First-principles data

orthorhombic LaGaO<sub>3</sub> (Pnma, #62) | PBEsol | volume per atom: 11.7 A^3/atom [expt.: volume = 11.74 Å³/atom (diffraction)]